DFT results

## HoMnO3 (P63cm)
RPBE results
remark: 4f moments left out
spin moment of manganese: 3.11 Bohr magnetons
lab value: ordered moment = 3.5 μB (hexagonal, for Mn, 4.2 K)

## NaMnF3 (Pnma)
revPBE+D3 results
spin moment of manganese: 4.17 Bohr magnetons

## MnIrSn (F4̄3m)
LAK results
spin moment of manganese: 4.04 Bohr magnetons

## cubic elpasolite Cs₂KMnF₆
optB88-vdW results
spin moment of manganese: 3.17 Bohr magnetons

## spinel MnCr2S4 (Fd-3m)
BLYP results
spin moment of manganese: 3.94 Bohr magnetons
spin moment of chromium: 2.60 Bohr magnetons
lab value: ordered moment = 4.7 μB (for Mn, at 4.2 K, by neutron diffraction), ordered moment = 3 μB (powder, for Cr, 4.2 K, neutron diffraction)

## rock-salt manganese monosulfide
PBEsol results
spin moment of manganese: 3.01 Bohr magnetons
lab value: ordered moment = 5 μB (α, for Mn, low temperature, neutron diffraction)

## rutile manganese difluoride (P4₂/mnm), on the r2SCAN+U structure
r²SCAN with its own U and V results
spin moment of manganese: 4.28 Bohr magnetons
lab value: ordered moment = 5 μB (rutile, for Mn)

## Heusler Cu₂MnIn
optB86b-vdW results
spin moment of manganese: 3.57 Bohr magnetons

## cubic perovskite TlMnCl3 (Pm-3m)
r²SCAN0 results
spin moment of manganese: 4.50 Bohr magnetons
lab value: TlMnCl3 (phase not stated): ordered moment = 4.7 μB (for Mn, 77 K)

## α-MnMoO4 (C2/m)
revPBE results
spin moment of manganese: 4.06 Bohr magnetons

## perovskite terbium manganite
HSE06+D3 results
remark: 4f moments left out
spin moment of manganese: 3.26 Bohr magnetons
lab value: ordered moment = 3.9 μB (single crystal, for Mn, 15 K, neutron diffraction)

## trimanganese silicide (Fm3̄m)
LAK results
spin moment of manganese: 3.57 Bohr magnetons
lab value: ordered moment = 0.19 μB (DO3, for Mn, A,C site)

## pyrite-type manganese ditelluride (Pa3̄)
HSE06+D3 results
remark: D3 may have made this false
spin moment of manganese: 4.46 Bohr magnetons
lab value: ordered moment = 4.28 μB (for Mn, 4 K, neutron diffraction)

## BiMn₂O₅ (Pbam)
revPBE results
spin moment of manganese: 3.07 Bohr magnetons

## MnWO4 (P2/c)
vdW-DF2 results
spin moment of manganese: 4.00 Bohr magnetons
lab value: ordered moment = 4.42 μB (for Mn)

## Mn₃Ta₂O₈ (I4₁/a)
r²SCANh results
spin moment of manganese: 4.27 Bohr magnetons

## Ru₂MnGe (Fm3̄m)
optB88-vdW results
spin moment of manganese: 3.02 Bohr magnetons
lab value: ordered moment = 3.8 μB (for Mn, neutron diffraction)

## manganese germanium diphosphide (I4̄2d)
LDA results
spin moment of manganese: 0.00 Bohr magnetons

## barium manganese fluoride (Cmc2₁)
optB88-vdW results
spin moment of manganese: 4.09 Bohr magnetons
lab value: ordered moment = 4.8 μB (for Mn, neutron diffraction)

## manganese aluminum oxide spinel (Fd3̄m)
revPBE results
spin moment of manganese: 3.91 Bohr magnetons
lab value: ordered moment = 3.3 μB (spinel, for Mn, neutron diffraction)

## manganese dibromide (P3̄m1)
PBE+U results
spin moment of manganese: 4.59 Bohr magnetons
lab value: ordered moment = 5 μB (CdI2 type, for Mn)

## L10 platinum manganese
BLYP results
spin moment of manganese: 3.74 Bohr magnetons
lab value: ordered moment = 4.3 μB (for Mn, atomically ordered)

## hexagonal Mn₅Si₃
r2SCAN results
spin moment of manganese: 3.25 Bohr magnetons
lab value: ordered moment = 2.3 μB (for Mn, the largest of the sites' moments)

## manganese tetraboride (P2₁/c)
rev-vdW-DF2 results
spin moment of manganese: 0.00 Bohr magnetons